## tetragonal perovskite TiBaO3, H_i
DD-RSH-CAM results
remark: By its imaginary polar vibration the perfect crystal would distort at 0 K, and these numbers are for the undistorted form
charge-state transition level (+1/0) under the CBM: 0.62 eV

## VAuS2 (P6_3/mmc, no. 194)
HSE06 hybrid DFT results
largest unsigned sphere-projected magnetic moment among vanadium sites: 1.32 μ_B

## sulvanite (VCu3S4), geometry optimized with r2SCAN
G0W0 and the Bethe-Salpeter equation, for the lowest exciton, which may be dark or indirect results
remark: estimated for the indirect exciton, with the direct one at 1.86 eV
calculated optical energy gap: 1.59 eV
experiment: optical gap 1.3 eV (at an unstated temperature, by infrared absorption)

## VSnS2 (R-3m, no. 166)
r2SCAN meta-GGA results
remark: With all its spins parallel, the crystal lies 23 meV per spin above this order in r2SCAN, which is far more than in the model. So its spins don't follow the model, and none of these values can be relied on
Weiss temperature θ_W: 16 K

## IrCrV2N (P4/mmm, no. 123)
r2SCAN meta-GGA results
Ir-site V_zz: -2.89 ×10²¹ V/m²
quadrupole asymmetry parameter for iridium: 0.19
magnitude of the Ir quadrupole coupling constant: 57.0 MHz
maximum iridium nuclear quadrupole resonance (NQR) frequency: 28.7 MHz

## SrGaAlTe4 (P4/nbm)
HSE06 + SOC results
intrinsic electron or hole concentration at 600 K: 6.6e+13 cm⁻³

## Cu3AuZn2 (C2/c), 197Au Mössbauer spectrum
r2SCAN meta-GGA results
Au Mössbauer ΔE_Q: 1.00 mm/s
Au-site V_zz: 9.40 ×10²¹ V/m²
quadrupole asymmetry parameter for gold: 0.05

## IrFr3F6 (C2/m, no. 12), 193Ir nuclear gamma resonance (NGR) spectrum
r2SCAN meta-GGA results
Ir Mössbauer ΔE_Q: -0.11 mm/s
Ir-site V_zz: -0.70 ×10²¹ V/m²
quadrupole asymmetry parameter for iridium: 0.31

## Ba3AsS (P2_1/m, no. 11)
r2SCAN+rVV10 results
shortest Ba–S bond length: 3.14 Å
shortest Ba–As bond length: 3.32 Å

## brannerite-type V2CdO6, Cd_V
HSE06 hybrid DFT results
charge-state transition level (+1/0) referenced to the VBM: 1.13 eV
charge-state transition level (+1/0) under the CBM: 2.56 eV

## VNaO2F2 (P2_1, no. 4)
r2SCAN meta-GGA results
root-mean-square displacement of oxygen atoms along a at 298 K: 0.134 Å
root mean square displacement (RMSD) of O along the crystallographic b axis at 298 K: 0.118 Å
O c-axis RMS displacement at 298 K: 0.115 Å
root-mean-square displacement of fluorine atoms along a at 298 K: 0.094 Å
root mean square displacement (RMSD) of F along the crystallographic b axis at 298 K: 0.113 Å
F c-axis RMS displacement at 298 K: 0.132 Å

## Li3CrV4O8 (C2/m)
r2SCAN+U shifted to the HSE06 gap results
optical constant n at 589 nm: 1.43

## chalcopyrite CuBSe2 (I-42d), interstitial B
r2SCAN with HSE06 band edges results
remark: further charges may be stable
ZPL energy for electron capture by the +1 charge state: 1.30 eV
Franck-Condon shift d_FC for capture of an electron by a center of charge +1: 0.55 eV
photoluminescence peak energy for radiative recombination of a conduction-band electron with the defect in charge state +1: 0.75 eV

## In4PtIrSr2 (Amm2, no. 38)
r2SCAN meta-GGA results
Ir-site V_zz: 15.4 ×10²¹ V/m²
quadrupole asymmetry parameter for iridium: 0.03
magnitude of the Ir quadrupole coupling constant: 304 MHz
maximum iridium nuclear quadrupole resonance (NQR) frequency: 152 MHz
Pt-site V_zz: 17.6 ×10²¹ V/m²
quadrupole asymmetry parameter for platinum: 0.18

## In3AsP2 (Cc, no. 9)
r2SCAN+rVV10 results
root-mean-square displacement of phosphorus atoms along a at 298 K: 0.096 Å
root mean square displacement (RMSD) of P along the crystallographic b axis at 298 K: 0.096 Å
P c-axis RMS displacement at 298 K: 0.096 Å

## La8FeSn2 (C2/m)
r2SCAN meta-GGA results
Weiss temperature θ_W: 62 K

## SnCr3S8 (R-3m, no. 166)
r2SCAN + SOC results
Cr orbital magnetic moment (spin quantization axis along c): -0.027 μ_B
orbital contribution to the Cr magnetic moment with spins oriented along the a axis: -0.020 μ_B

## Ni2CoTa (Pmmn, no. 59)
r2SCAN + SOC results
Ta orbital magnetic moment (spin quantization axis along c): 0.002 μ_B
m_orb(Ta) for M ∥ b: 0.001 μ_B

## AlTi (Pmma, no. 51)
r2SCAN meta-GGA results
Weiss temperature θ_W: 155 K

## Os2Lu2Si2C (C2/m, no. 12)
r2SCAN meta-GGA results
quadrupole asymmetry parameter for lutetium: 0.08
Os-site V_zz: -16.4 ×10²¹ V/m²
quadrupole asymmetry parameter for osmium: 0.53

## Mn2GaAl (P4/mmm)
r2SCAN + SOC results
Mn orbital magnetic moment (spin quantization axis along c): 0.016 μ_B
orbital contribution to the Mn magnetic moment with spins oriented along the a axis: 0.011 μ_B

## Ga2Te5 (C2/m, no. 12)
r2SCAN+rVV10 shifted to the HSE06 gap results
optical absorption coefficient for vertical transitions at a wavelength of 589 nm: 16 per μm
ideal solar cell efficiency for a 0.5 μm thick absorber with direct absorption only: 17.2 %

## Y3AlO6 (Cmc21), Si on Al's site, in the growth that favours it most
r2SCAN with HSE06 band edges results
E_form (E_F at midgap): -0.97 eV

## Au3Sr5 (I4/mcm, no. 140)
r2SCAN meta-GGA results
number of electrons outside the atoms per formula unit: 0.16

## YVFe2 (P4/mmm)
r2SCAN + SOC results
Y orbital magnetic moment (spin quantization axis along c): -0.006 μ_B
Fe orbital magnetic moment (spin quantization axis along c): 0.065 μ_B
orbital contribution to the Y magnetic moment with spins oriented along the a axis: -0.009 μ_B

## GaCuLa6 (I4/mmm, no. 139)
r2SCAN meta-GGA results
Cu-site V_zz: -0.28 ×10²¹ V/m²
quadrupole asymmetry parameter for copper: 0.75
magnitude of the Cu quadrupole coupling constant: 1.50 MHz
maximum copper nuclear quadrupole resonance (NQR) frequency: 0.818 MHz
Ga-site V_zz: -1.13 ×10²¹ V/m²
quadrupole asymmetry parameter for gallium: 0.74

## KCmS4 (P4/nbm, no. 125)
r2SCAN + SOC results
magnetocrystalline anisotropy energy per unit volume: 1.21 MJ/m³
magnetic anisotropy energy (MAE): 1.1 meV per magnetic atom

## Au4Ag4Cu (I4/mmm, no. 139), 197Au nuclear gamma resonance (NGR) spectrum
r2SCAN meta-GGA results
Au Mössbauer ΔE_Q: 0.41 mm/s
Au-site V_zz: 3.91 ×10²¹ V/m²
quadrupole asymmetry parameter for gold: 0.07

## CuCaTeF (P4/nmm, no. 129), conduction electrons
HSE06 + SOC results
S at carrier concentration 1e+18 cm⁻³ and T = 900 K: -782 μV K⁻¹
S at carrier concentration 1e+19 cm⁻³ and T = 900 K: -584 μV K⁻¹
S at carrier concentration 1e+20 cm⁻³ and T = 900 K: -387 μV K⁻¹
S at carrier concentration 1e+21 cm⁻³ and T = 900 K: -202 μV K⁻¹

## Cr6PdS8 (R-3, no. 148)
r2SCAN + SOC results
magnetocrystalline anisotropy energy per unit volume: -0.30 MJ/m³
magnetic anisotropy energy (MAE): -0.084 meV per magnetic atom

## CuAuF6 (R-3), at 300 K
r2SCAN meta-GGA results
median heat-carrier MFP: 23 nm
median velocity of the phonons responsible for heat conduction: 2.7 km s⁻¹
median phonon scattering time for heat-carrying modes: 8.1 ps

## PdSiS3 (C2/m)
r2SCAN+rVV10 and r2SCAN results
hole-polaron mass m_pol: 2.2 m_0